Calculated properties

Calculations on Co2PtCu8 in C2/m with MACE-MPA-0 (machine-learned potential) yield a shear modulus (Hill average) of 53.68 GPa, a Young's modulus (Hill average) of 143.3 GPa, a Poisson's ratio (Hill average) of 0.334, a longitudinal speed of sound in a polycrystal of 4.617 km/s, a transverse speed of sound in a polycrystal of 2.303 km/s and an elastic Debye temperature of 333.7 K. With PET-OMAD-S (machine-learned potential), we obtain for AlGaV2O8 in P-1 a shear modulus (Hill average) of 87.41 GPa, a Young's modulus (Hill average) of 221.3 GPa, a Poisson's ratio (Hill average) of 0.266, a longitudinal speed of sound in a polycrystal of 7.584 km/s, a transverse speed of sound in a polycrystal of 4.285 km/s and an elastic Debye temperature of 670.1 K. Calculations on CaCo2AsP in I4mm with MACE-MPA-0 (machine-learned potential) (remark: doubtful: it relaxed to a cell whose proportions differ from the given one's by over 8%) yield a shear modulus (Hill average) of 27.86 GPa, a Young's modulus (Hill average) of 72.40 GPa, an elastic constant C11 of 167.6 GPa, an elastic constant C12 of 66.41 GPa, an elastic constant C13 of 57.22 GPa and an elastic constant C33 of 42.64 GPa. Calculations on BaMg5Ga2 in Immm with SevenNet-0 (machine-learned potential) yield a shear modulus (Hill average) of 13.88 GPa, a Young's modulus (Hill average) of 36.36 GPa, a Poisson's ratio (Hill average) of 0.310, a longitudinal speed of sound in a polycrystal of 3.949 km/s, a transverse speed of sound in a polycrystal of 2.071 km/s and an elastic Debye temperature of 234.2 K. Calculations on LaRhSiP in P4/nmm with PET-OMat-S (machine-learned potential) yield a shear modulus (Hill average) of 57.38 GPa, a Young's modulus (Hill average) of 144.0 GPa, an elastic constant C11 of 183.6 GPa, an elastic constant C12 of 82.73 GPa, an elastic constant C13 of 43.13 GPa and an elastic constant C33 of 179.8 GPa. Calculations on CoIn2Ni2 in I4mm with PET-OMat-S (machine-learned potential) yield a shear modulus (Hill average) of 36.29 GPa, a Young's modulus (Hill average) of 99.15 GPa, an elastic constant C11 of 140.2 GPa, an elastic constant C12 of 116.3 GPa, an elastic constant C13 of 113.3 GPa and an elastic constant C33 of 144.0 GPa. Calculations on TiSi2-type RuAl2 with vdW-DF2 yield a shear modulus (Hill average) of 89.88 GPa, a Young's modulus (Hill average) of 223.9 GPa, a Poisson's ratio (Hill average) of 0.246, a longitudinal speed of sound in a polycrystal of 6.748 km/s, a transverse speed of sound in a polycrystal of 3.918 km/s and an elastic Debye temperature of 528.9 K. Experiment gives it a Debye temperature of 520 K (orthorhombic TiSi2 type, ceramic, from elastic constants, ultrasonic pulse echo). With DFT (r2SCAN), we obtain for BeHgSiSe4 in I-4 a shear modulus (Hill average) of 25.51 GPa, a Young's modulus (Hill average) of 64.65 GPa, an elastic constant C11 of 69.04 GPa, an elastic constant C12 of 30.13 GPa and an elastic constant C13 of 37.78 GPa.